Computed values

## Ge6 Mo1 V1 W1 (space group Fmm2), (100) slab, 7.0-Å-thick slab
GGA-PBEsol results
average DOS within approximately ±0.2 eV of the Fermi level: 0.772 states/eV per atom
spin polarization near EF: -3.55 %
maximum site-projected spin moment: 1.304 μ_B

## Hg1 Mg2 S4 Zn1 (space group I-42m)
r2SCAN+D3(BJ)-ATM+SOC results
remark: doubtful: it includes the strain energy of another functional's geometry
E_f: -1.18 eV atom⁻¹

## Ni4 Pd1 Ti1 (space group F-43m), In atom occupying a Pd lattice site, 1 in every 4 substituted
r²SCAN results
a: 6.625 angstrom
average bond length at the dopant site (16 nearest neighbors): 2.807 angstrom
relative change in volume per atom: 1.497 %

## Co4 Ta1 Zr1 (space group F-43m), Ti atom occupying a Zr lattice site, 1 in every 4 substituted
PBEsol+DMFT results
largest persistent d-electron local moment in the paramagnet: 0.311 μ_B
max. d-shell μ_inst: 1.628 μ_B

## Ca1 Rb2 Se4 Zn2 (space group C2/m), (010) slab, 8.2-Å-thick slab
r²SCAN results
E_surf: 0.53 J/m²

## Gd3CI3 (space group P21/m), Zr substituting for Gd (3-fold site), 1 in 12
GGA-PBEsol results
spin polarization near EF: -72.29 %
total spin moment per cell: 77.34 μ_B
maximum site-projected spin moment: 6.945 μ_B

## Co5 Si3 (space group P63/mcm), Al atom occupying a Co lattice site (8-fold site), 1 in every 20 substituted
GGA-PBEsol results
average DOS within approximately ±0.4 eV of the Fermi level: 0.861 states/eV per atom
spin polarization near EF: -21.93 %
total spin moment per cell: 6.052 μ_B
maximum site-projected spin moment: 0.556 μ_B

## Y7Ni2Te2 (space group Imm2)
HISS results
average DOS within approximately ±0.4 eV of the Fermi level: 0.609 states/eV per atom

## As1 Ga1 In4 P4 (space group Imm2)
GGA-PBEsol results
remark: without LO-TO splitting
highest optical phonon frequency at Γ: 336 cm-1

## La6 Ni1 Sn2 (space group Fm-3m), (111) slab, 17.6-Å-thick slab
GGA-PBEsol results
work function Φ: 2.86 eV

## Heusler NbCo2Al (space group Fm-3m)
HSE results
average DOS within approximately ±0.4 eV of the Fermi level: 0.254 states/eV per atom
maximum site-projected spin moment: 1.410 μ_B
measured: ordered moment = 0.67 μB (for Co)

## Al4 Ni3 Rh1 (space group P4/mmm), (110) slab, 10.2-Å-thick slab
HSEsol results
average DOS within approximately ±0.2 eV of the Fermi level: 0.350 states/eV per atom

## Co1 In8 Y2 (space group Cmmm), Hf atom occupying an Y lattice site, 1 in every 6 substituted
AM05 results
remark: doubtful: it includes the strain energy of another functional's geometry
substitution energy E_sub: 1.52 eV

## TiHf2TaSe8 (space group P2/m), Nb substituting for Hf (site 1 of 2), 1 in 4
PET-OMat-S (machine-learned potential) results
remark: doubtful: it includes the strain energy of another functional's geometry
substitution energy E_sub: 1.66 eV

## Co1 Hf1 Ni1 Zr1 (space group Amm2), (110) slab, 7.6-Å-thick slab
HSE results
remark: doubtful: it includes the strain energy of another functional's geometry
E_surf: 1.95 J/m²

## Bi2 Ge1 Te4 (space group R-3m), Mo atom occupying a Ge lattice site, 1 in every 4 substituted
HSE results
calculated widest gap in the density of states around EF: 0.887 eV
calculated gap between the highest occupied and lowest unoccupied levels: 0.000 eV
total spin moment per cell: 3.999 μ_B
maximum site-projected spin moment: 2.676 μ_B
measured: undoped Bi2 Ge1 Te4 (R-3m): band gap = 0.2 eV

## Al2 Cd1 O6 Sn1 (space group R3)
HSE results
calculated widest gap in the density of states around EF: 3.939 eV
calculated gap between the highest occupied and lowest unoccupied levels: 3.939 eV

## Ag1 B1 S2, (100)-oriented slab, thickness: approx. 13 Å, indexing: ordered cell
r²SCAN results
E_vac − E_VBM: 5.91 eV

## Al6 As7 Ga1 (space group R3), neutral Al-site vacancy (site 2 of 2), 56 atoms/cell
sX-LDA results
calculated widest gap in the density of states around EF: 0.875 eV
total spin moment per cell: 3 μ_B
maximum site-projected spin moment: 0.331 μ_B

## YRhAuAg (space group Pmmm), Cd substituting for Ag, 1 in 8
HSE results
average DOS within approximately ±0.4 eV of the Fermi level: 0.250 states/eV per atom

## MgNd2TiO6 (space group P21/c)
BEEF-vdW results
maximum site-projected spin moment: 2.843 μ_B

## Bi1 Br2 La1 O2 (space group P4mm)
r2SCAN+D3(BJ) results
strong-absorption onset (α = 10 μm⁻¹): 3.986 eV
R(589 nm): 17.86 %
refractive index n (λ = 589 nm): 2.464
extinction coefficient at 589 nm: 0.000
refractive index n (λ = 193 nm): 2.221
extinction coefficient at 193 nm: 1.971

## Hf3S5Te (space group P3m1), Bi substituting for Te, 1 in 4
OFR2 results
remark: doubtful
average DOS within approximately ±0.4 eV of the Fermi level: 0.230 states/eV per atom

## 1T-zirconium ditelluride (space group P-3m1), Ca atom occupying a Zr lattice site, 1 in every 9 substituted
vdW-DF-cx results
remark: doubtful: it includes the strain energy of another functional's geometry
substitution energy E_sub: 0.43 eV

## Al7P2As5 (space group I-4m2), neutral Al vacancy (site 1 of 4), 70-atom cell, from the pure elements
HSE results
formation energy: 4.80 eV

## Mo3Cr4 (space group I4/mmm)
PET-OMat-S (machine-learned potential) results
polycrystalline shear modulus in the Voigt-Reuss-Hill approximation: 97.45 GPa
E_VRH: 256.1 GPa
C11: 405.7 GPa
C12: 129.6 GPa
C13: 146.1 GPa
C33: 412.4 GPa

## rock-salt gallium nitride, (110) slab, 10.5-Å-thick slab
HSE12 results
electron affinity (EA): 4.24 eV
measured: GaN (P63mc): electron affinity = 4.11 eV (n-type)

## Br3 In1 Sn1 (space group R-3)
MACE-MPA-0 (machine-learned potential) results
B0: 10 GPa

## Cd1 Pt10 Sb1 Si2 (space group I4/mmm)
PET-OMat-S (machine-learned potential) results
average volume per atom: 16.3 Å³ per atom

## Al3B2As5 (space group R3m), neutral B vacancy (site 2 of 2), 70-atom cell
HSE results
remark: doubtful: the cells may differ in a second way, such as a distortion that only some of them made, so their differences needn't come from the stated change
calculated widest gap in the density of states around EF: 0.579 eV

## ilmenite nickel titanate, Al atom occupying a Ti lattice site, 1 in every 8 substituted
AM05 results
remark: not the ground state; doubtful: it includes the strain energy of another functional's geometry
substitution energy E_sub: 1.96 eV

## As3 In5 N1 Sb1 (space group R3m), (11-20) slab, 8.4-Å-thick slab
r²SCAN results
E_surf: 0.31 J/m²